DFT results

r²SCAN gives AgPtCu10 in I4/mmm a polycrystalline shear wave velocity of 2.034 km s⁻¹ and a θD from elastic constants of 296.1 K.
GGA-PBEsol predicts that the (010) surface plane of potassium palladium sulfide (K2PdS2) in Cmc2_1 (11.5 Å thick layer) has a surface energy γ of 0.5 J m⁻².
r²SCAN predicts that ScTiCu4Al2 intermetallic in Fddd has a density of electronic states g(E) within roughly 0.4 eV on either side of the Fermi level of 0.310 states/eV per atom.
r²SCAN predicts that AlB2P2Sb in P3m1 has a calculated band-gap energy of 0.6 eV.
r2SCAN+SOC gives LaRuIrAsP in C2221 an E_f of -1.0 eV/atom.
r²SCAN predicts that the (110) surface plane of cesium bromide (CsBr2) in I4/mmm (13.8 Å thick layer) has a surface energy γ of 0.1 J m⁻².
HSE06 predicts that the (111) surface plane of cesium thorium chloride (Cs2ThCl6) in Fm-3m (6.2 Å thick layer) has an E_vac − E_VBM of 8.0 eV.
r2SCAN+rVV10 predicts that Ti2TaRu4Al intermetallic in P4/mmm has a density of electronic states g(E) within roughly 0.4 eV on either side of the Fermi level of 0.166 states/eV per atom.
Measurements on Ag2Te3Mo3O16 (C2) find a band gap of 2.85 eV. r2SCANh predicts that Ag2Te3Mo3O16 in C2 has a calculated widest band gap in the vicinity of the Fermi level of 2.979 eV and a calculated energy gap between occupied and unoccupied states of 2.979 eV.
r2SCAN+D3(BJ) predicts that a (100)-oriented CaBiO2I surface in I4mm (8.0 Å thick layer) has a surface energy γ of 0.7 J m⁻².
optB88-vdW+U gives the Co_Fe defect in iron(III) arsenate in P-1 (1 in every 10 substituted) a net magnetic moment of the simulation cell (spin only) of 1 Bohr magnetons and a maximum atom-resolved spin moment of 4.238 Bohr magnetons.
MACE-MPA-0 (machine-learned potential) gives the Ni_Co defect (site 2 of 2) in LaYCo4 intermetallic in Pmmm (1 in every 16 substituted) a substitution energy of -0.3 eV.
GGA-PBEsol gives the (11-20) surface plane of CoNi intermetallic in P-6m2 (4.9 Å thick layer) a magnetization M of 1.3 μB/atom.
BEEF-vdW predicts that Ra2TeF2 in I4/mmm has a calculated widest band gap in the vicinity of the Fermi level of 2.464 eV and a calculated energy gap between occupied and unoccupied states of 2.464 eV.
HSE06 predicts that the (11-20) surface plane of Au2AgZn intermetallic in R-3m (7.2 Å thick layer) (remark: doubtful) has a density of electronic states g(E) within roughly 0.2 eV on either side of the Fermi level of 0.260 states/eV per atom.
r²SCAN gives Nb2W4PtAl intermetallic in Pm an atomic volume of 16 A^3/atom.
GGA-PBEsol predicts that the (110) surface plane of Zr2TaFe intermetallic in P4mm (4.4 Å thick layer) has a magnetization M of 0.0 μB/atom.
r²SCAN predicts that the (11-20) surface plane of barium yttrium zinc germanide (BaYZn2Ge2) in P-3m1 (4.2 Å thick layer) has a vacuum work function of 3.2 eV.
HSE06 predicts that the neutral Cr_Fe defect in chromium iron gallium nitride (Cr2FeGaN) in P4/mmm (calculated in a cell of 30 atoms) has a net magnetic moment of the simulation cell (spin only) of 52 Bohr magnetons and a maximum atom-resolved spin moment of 3.050 Bohr magnetons.
GGA-PBEsol gives a (100)-oriented Ga5P3As2 surface in Imm2 (5.9 Å thick layer) a surface energy γ of 0.9 J m⁻².
LDA gives a neutral I vacancy (3-fold site) in Zn3PBrI2 in Pm (28-atom cell) a net magnetic moment of the simulation cell (spin only) of 0.996 Bohr magnetons and a maximum atom-resolved spin moment of 0.116 Bohr magnetons.
MACE-MPA-0 (machine-learned potential) predicts that a neutral Zn-on-Ag antisite (14-fold site) in LaAg9Zn3 in P-1 (26-atom cell, from the pure elements) has a formation energy of 0.0 eV.
HSE06 gives the neutral C_i defect in zirconium nitride (Zr2N) in P-3m1 (27-atom host supercell, N-rich regime) (remark: doubtful: it includes the strain energy of another functional's geometry) a formation energy of -2.0 eV.
PBEsol+DMFT predicts that HgFeC4N4S4 in I-4 has a largest screened d-shell local moment in the paramagnetic phase of 3.644 Bohr magnetons and a max. d-shell μ_inst of 3.707 Bohr magnetons.